Simulation summary

Calculations on Fe4Al3 in I4/mmm with r2SCAN meta-GGA yield a density of states at the Fermi level of 0.33 per eV per atom. Calculations on La2ZnSnO6 in R-3 with r2SCAN meta-GGA yield an electron DOS mass mde of 0.56 m_0, a 300 K effective density of conduction-band states NC of 1.1e+19 per cm³, a gap to the next-higher conduction band of 0.66 eV, an effective mass of a hole (m*h) of 1.3 m_0, a valence band DOS mass of 7.3 m_0 and an effective density of states in the valence band at 300 K of 4.9e+20 per cm³. With r2SCAN meta-GGA, we obtain for Th2RuB10 (thorium ruthenium boride) in No. 55 a mean Bader effective charge QB of Th of 2.07 e, a mean Bader effective charge QB of Ru of -0.33 e and a mean Bader effective charge QB of B of -0.38 e. With HSE06 hybrid DFT, we obtain for Ba2CuTaO6 in Fm-3m a theoretical Eg of 2.0 eV. With r2SCAN meta-GGA, we obtain for YAg2GaS4 in P1 an average electron effective mass of 0.34 m_0. With r2SCAN meta-GGA, we obtain for Sc2Ru3Al2 intermetallic in No. 12 a mean Bader effective charge QB of Sc of 1.52 e, a mean Bader effective charge QB of Ru of -1.88 e and a mean Bader effective charge QB of Al of 1.30 e. Calculations on K2V2O5 in C2/m with r²SCAN+U yield an E_above_hull of 18 meV/atom and a ρ of 3.23 g cm⁻³. With r2SCAN meta-GGA, we obtain for Co1 Cu6 Ge1 S8 in No. 216 a magnetization M of 0.1 Bohr magnetons per atom. With r²SCAN+SOC, we obtain for C18H6F10 in No. 2 an energy separation of the spin-split valence bands of 0.00 meV, a valence-band spin-splitting coefficient α of 0.00 eV Å, a magnitude of the conduction-band spin splitting of 0.00 meV and a CB spin-splitting coefficient α of 0.00 eV Å. With r2SCAN meta-GGA, we obtain for RbTlPtF6 (rubidium thallium platinum fluoride) in No. 149 an electron DOS mass mde of 7.8 m_0, a 300 K effective density of conduction-band states NC of 5.4e+20 per cm³, a gap to the next-higher conduction band of 0.06 eV, an effective mass of a hole (m*h) of 12 m_0, a valence band DOS mass of 16 m_0 and an effective density of states in the valence band at 300 K of 1.7e+21 per cm³. Calculations on Ho2 O2 Sb1 in No. 139 with r2SCAN meta-GGA yield a shear modulus of elasticity of 37.7 GPa, an elastic modulus (E) of 98.4 GPa, a ν of 0.30, a ρ of 8.38 g cm⁻³, a bulk modulus B of 82.6 GPa and a universal elastic anisotropy (AU) of 1.0. With r2SCAN meta-GGA, we obtain for Ni2GaGe3 (nickel gallium germanide) in No. 20 an interband imaginary permittivity ε″ at 0.5 eV of 58, an interband imaginary permittivity ε″ at 0.75 eV of 50, an interband imaginary permittivity ε″ at 1 eV of 42, an interband imaginary permittivity ε″ at 1.25 eV of 29, an interband imaginary permittivity ε″ at 1.5 eV of 26 and an interband imaginary permittivity ε″ at 2 eV of 25. With r2SCAN meta-GGA, we obtain for Y3IrO (yttrium iridium oxide) in No. 63 a real part of the dielectric constant at a wavelength of 633 nm of 1.6 and an imaginary permittivity ε″ at 633 nm of 11. Calculations on C1 N4 O3 Sc8 in No. 166 with r2SCAN meta-GGA yield an absorption cross section per unit volume of a small sphere in water from 400 to 700 nm of 12 μm²/μm³ and an absorption cross section per unit volume of a small sphere in water from 700 to 1350 nm of 28 μm²/μm³. With r2SCAN meta-GGA, we obtain for Mg2NiSi (magnesium nickel silicide) in No. 194 an interband imaginary permittivity ε″ at 3 eV of 20 and an interband imaginary permittivity ε″ at 5 eV of 7.7. Calculations on AgP2 (silver phosphide) in No. 12 with r2SCAN meta-GGA yield a volume of 18 Å³ per atom. When AgP2 (P21/c) is measured, the volume is 18.76 Å³/atom (diffraction). With r2SCAN meta-GGA, we obtain for CaSnN2 (calcium tin nitride) in No. 166 an elastic constant C11 of 314 GPa, an elastic constant C12 of 101 GPa, an elastic constant C13 of 71.6 GPa, an elastic constant C33 of 309 GPa, an elastic constant C44 of 94.2 GPa and an elastic constant C14 of -18.0 GPa. Calculations on Ti2VTe4 (titanium vanadium telluride) in No. 8 with r2SCAN meta-GGA yield an E_f of -0.8 eV atom⁻¹. With r2SCAN meta-GGA, we obtain for Nb2Mn3Ru intermetallic in No. 194 a mean Bader effective charge QB of Nb of 0.81 e, a mean Bader effective charge QB of Mn of -0.08 e and a mean Bader effective charge QB of Ru of -1.38 e. With r2SCAN meta-GGA, we obtain for Bi6ZrO12 in R-3 a net magnetization of 0.079 T and a spin polarization at EF of -64 %. With r²SCAN+U, we obtain for DyMn2O5 (dysprosium manganese oxide) in No. 55 a total moment (4f moments not included) of 0.00 μB per formula unit. Calculations on BaGa12O19 in P63mc with r2SCAN meta-GGA yield a valence-band hole effective mass within the ab plane of 2.9 m_0. Calculations on In2Ga4Sn intermetallic in No. 65 with r2SCAN meta-GGA yield a N(EF) with SOC of 0.41 per eV per atom. Calculations on Rb3MgI5 (rubidium magnesium iodide) in No. 140 with r²SCAN+rVV10 yield a theoretical Eg of 3.9 eV.